## Hg4 Mg1 S5 in I-4m2
hybrid DFT (HSE06) results
calculated smallest direct gap: 0.93 eV
ρ<sub>calc</sub>: 6.49 g/cm³
decomposition energy (negative if stable): 6 meV atom⁻¹

## O3-lithium chromium oxide
r2SCAN+U results
ρ<sub>calc</sub>: 4.33 g/cm³
decomposition energy (negative if stable): -139 meV atom⁻¹

## ZrZn in Pm-3m
DFT (r2SCAN) results
formation energy from the elements: -0.3 eV per atom

## Cu1 In1 Ti1 in P6<sub>3</sub>/mmc
r2SCAN, from the optical spectrum results
intraband plasma frequency: 3.18 eV

## Fe3 Si2 V1 in C2/m, treated as non-magnetic
DFT (r2SCAN) results
cell volume per atom: 11 Å3/atom

## Cu1 P1 Zr4 in P4/mcc, (201)-oriented surface
DFT (r2SCAN) results
E<sub>vac</sub> − E<sub>F</sub>: 3.5 eV

## Y4Zr3O12 in P-1, (111) surface
r2SCAN+rVV10 results
valence band maximum below the vacuum level: 6.4 eV

## α-cobalt metavanadate in C2/m
r2SCAN+U results
cell volume per atom: 11 Å3/atom
experimental value: CoV2O6 (C2): volume 11.12 Å³/atom (diffraction)

## Ca2 Hg1 S4 Zn1 in I-42m
hybrid DFT (HSE06) results
cell volume per atom: 27 Å3/atom

## SnGe3O8 in P3221, (02-21) surface
DFT (r2SCAN) results
surface formation energy: 1.1 J/m²

## In2 O5 P1 in P-1
DD-r2SCANH with spin-orbit coupling results
DD-r2SCANH minimum direct gap minus fundamental gap: 0.24 eV

## Ba2Zn in I4/mmm
phonons alone in r2SCAN, at 300 K results
remark: relaxed again to a volume 9% larger than its try's
electron MFP at 300 K (r²SCAN, incl. SOC correction if any): 4.5 nm
intrinsic (phonon-limited) resistivity ρ<sub>e</sub>-ph at T = 300 K (r²SCAN plus SOC correction, if any): 45.17 μΩ·cm